Calculated properties

With r²SCAN, we obtain for Fe3O5Sr2 in Cmmm a total magnetic moment per atom of 1.1 Bohr magnetons per atom. Calculations on HfInPd2 in Cmmm with DFT-LDA yield a calculated Eg of 0.0 eV. In experiments on HfInPd2 (Heusler, Fm-3m), the band gap is 0 eV (a metal, no gap). Calculations on BeHg2O3 in Imm2 with PBE0 yield a calculated direct band gap of 1.122 eV. With vdW-DF-cx, we obtain for Bi2Ca2GePd4Si in Amm2 a calculated Eg of 0.0 eV. Calculations on Be2HgS4Zn in P-42m with N12-SX (remark: without LO-TO splitting) yield a highest phonon wavenumber at q = 0 (without LO–TO splitting) of 558 cm-1. Calculations on InS2Ta in P-6m2 (under uniaxial strain of +2.4% in the [0001] direction) with r²SCAN yield a cell parameter a of 3.313 Å, a c lattice constant of 9.011 Å, a crystal density of 6.979 g/cm^3, an average nearest-neighbor distance of 2.588 Å, a shortest In nearest-neighbour distance of 2.943 Å and a d_max from In to its first coordination shell of 2.943 Å. With GGA-PBEsol, we obtain for Al4AsIn2PSb4 in Cm a longitudinal sound velocity vl (polycrystalline) of 4.439 km s⁻¹, a polycrystalline shear wave velocity of 2.423 km s⁻¹ and a Debye temperature from elastic constants of 264.2 K. With HSE, we obtain for AsIn2Sb in P3m1 a calculated Eg of 0.0 eV. When InAs0.50Sb0.50 (alloy, zinc blende, F-43m) is measured, the band gap is 0.11 eV (film, 5 K, magneto-infrared transmission).